DFT results

GaAlAsP in R3m
functional: evGW0
calculated energy gap: 2.23 eV

Al1 Si1 Te3 in P-31m, No. 162
functional: r2SCAN+D4
net spin moment: 0.00 Bohr magnetons per atom

LaIn2Bi in P4/mmm
functional: r2SCAN+rVV10
net spin moment: 0.00 Bohr magnetons per atom

C3 Sc4 in I-43d, No. 220, temperature: 900, carriers: holes, doping: 19
functional: strained cells' stresses (r2SCAN+rVV10)
longitudinal modulus used as AMSET input: 221 GPa

Mg5ZnO6 in C2/m, (10-1) surface
functional: r2SCAN meta-GGA
ionization energy: 5.04 eV

Bi5 Pd3 Sr2 in Cmc21, No. 36
functional: r2SCAN+rVV10
net spin moment: 0.00 Bohr magnetons per atom

Al2 Mn1 in I4/mmm, No. 139
functional: r2SCAN meta-GGA
spectral width of the hyperbolic region: 0.25 eV
chroma C*: 10
lightness in CIE L*a*b* colour space: 73.9
redness (a*): 4
CIE b*: -9
lowest of the three principal plasma energies: 2.00 eV

Ag3Ge in I4/mmm, gap: HSE06, wavelength: 248, period: 100, width: 30, height: 150
functional: r2SCAN, with independent particles
refractive index n of the film at 248 nm: 1.28
optical constant k of the film at 248 nm: 1.77

Ce2 H4 P1 in R-3m, No. 166
functional: r2SCAN+D4
ρ: 5.67 g/cc
energy relative to the most stable decomposition products: 32 meV per atom
density of states at the Fermi energy: 0.76 per eV per atom

Fe3 O20 P6 in C2221, No. 20
functional: Boltzmann equation in r2SCAN+U
off-diagonal share of the phonon thermal conductivity at 300 K in an r2SCAN+U BTE calculation: 54.67 %
mode-averaged phonon linewidth normalized by frequency at 300 K in r2SCAN with a Hubbard U correction: 4.1 %

Cu1 In1 Pr1 in P-62m, No. 189
functional: r2SCAN+rVV10
formation energy from the elements: -0.46 eV per atom

InGa2Sb3 in Cc
functional: AMSET without the carriers' screening of phonons (r2SCAN's bands fitted to HSE06's, with spin-orbit coupling)
Fröhlich scattering rate for electrons in the pristine material at 600 K: 4.3 per ps
relative contribution of polar optical phonons to electron scattering in the pure crystal at 600 K: 78 %

Ac1 Bi1 in Fm-3m, No. 225, temperature: 300, mass of: Bi, mass: 74.9
functional: Boltzmann equation in r2SCAN, with Bi's mass set to 74.9
ratio of maximum to minimum directional lattice thermal conductivity at 300 K from the Boltzmann transport equation with r2SCAN and an altered atomic mass for one element: 1.00
mean phonon Γ/ω at 300 K (r2SCAN BTE, atomic mass of one species altered): 0.70 %
coherence fraction κ_C/(κ_P + κ_C) at 300 K from r2SCAN BTE calculations with one element's mass modified: 0.00 %
four-phonon scattering fraction for heat-carrying modes at 300 K from the Boltzmann transport equation with r2SCAN and an altered atomic mass for one element: 12.0 %
phonon mean free path at 50% cumulative lattice thermal conductivity at 300 K (BTE, r2SCAN, one element's mass changed): 60.8 nm

Zr3TiN4 in P-3m1
functional: r2SCAN meta-GGA
cell volume per atom: 11.4 Å^3/atom

H1 K1 O1 in P21/c, No. 14
functional: the Bethe-Salpeter equation (on r2SCAN's bands)
E_b^BSE (lowest singlet exciton): 1.061 eV
singlet–triplet energy gap ΔE_ST: 203.5 meV
oscillator strength of the first bright exciton along its strongest polarization direction: 4.9 per nm³
total oscillator strength of the lowest bright exciton: 1.64 per nm³
splitting between the lowest singlet and the first non-dark singlet: 242 meV
energy of the first bright exciton relative to the lowest singlet exciton: 242 meV

Ag1 Br2 in P-1, No. 2
functional: r2SCAN+rVV10
net spin moment: 0.00 Bohr magnetons per atom

Ba3 N4 Re1 in Pmn21, No. 31
functional: r2SCAN meta-GGA
remark: the magnetic order is undecided
site magnetic moment (max.): 0.04 μ_B
saturation magnetization: 0.06 T
spin polarization ratio at the Fermi energy (absolute value): 100 %

L12 TiAl3
functional: r2SCAN meta-GGA
formation energy from the elements: -0.41 eV per atom
observed: TiAl3 (I4/mmm): formation enthalpy -34 kcal/mol

Cs1 S2 Sb1 in P21/c, No. 14
functional: an independent-particle absorption spectrum (r2SCAN, shifted to HSE06's gap)
calculated energy of the absorption threshold above the fundamental gap: 0.17 eV
Δn at 589 nm: 0.468
n(589 nm): 2.61

Na2Sn(C2O4)2 in C2/c
functional: r2SCAN meta-GGA
cell volume per atom: 12.6 Å^3/atom
observed: volume 12.73 Å³/atom (diffraction)

Al1 Br1 Ca2 O3 in P4/nmm, No. 129
functional: HSE06 hybrid DFT
calculated E_g^dir: 6.24 eV

rock salt CaS in Fm-3m, No. 225
functional: r2SCAN+rVV10
cell volume per atom: 22.8 Å^3/atom
observed: volume 23.03 Å³/atom (diffraction)

Ni3Sn-type LaAl3
functional: r2SCAN meta-GGA
net spin moment: 0.00 Bohr magnetons per atom

Ir1 O12 Y6 in R-3, No. 148
functional: Boltzmann equation in r2SCAN
remark: without scattering by spins
ratio of largest to smallest principal lattice thermal conductivity at 300 K from the phonon Boltzmann equation at the r²SCAN level: 1.28
worst-direction phonon thermal conductivity k_ph at 300 K (Boltzmann transport, r2SCAN): 5.01 W/(m K)
average κ_L (r2SCAN, 300 K): 5.47 W/(m K)

Cd1 In5 O8 (211) in F-43m, No. 216
functional: r2SCAN meta-GGA
surface energy σ: 0.96 J/m^2

NbO in Pm-3m
functional: isotropic Eliashberg theory in r2SCAN
isotropic Eliashberg T_c (r2SCAN, SOC-corrected where applicable): 2.4 K

Mg1 O3 Zn2 in Cmc21, No. 36
functional: r2SCAN meta-GGA
ρ: 4.75 g/cc
energy relative to the most stable decomposition products: 34 meV per atom
atomisation energy per atom: 4.23 eV per atom

CaBi2Ta2O9 in Cmc21, (111) surface
functional: r2SCAN+rVV10
surface energy σ: 1.21 J/m^2

Cr1 Li1 O4 Rb1 in P31c, No. 159
functional: HSE06 with independent particles, at long wavelengths
long-wavelength birefringence in the independent-particle approximation with HSE06 bands: 0.001
static refractive index (HSE06, independent-particle approximation): 1.80

Al2 Ge3 La2 in C2/m, No. 12
functional: r2SCAN, at 300 K with vibrations
r2SCAN volume at 300 K including vibrational effects: 24.16 Å^3/atom

BaHg2Tl in Fm-3m, no spin
functional: r2SCAN meta-GGA
formation energy from the elements: -0.46 eV per atom

NaRu2O4 in Pnma
functional: r2SCAN meta-GGA
bulk modulus: 174 GPa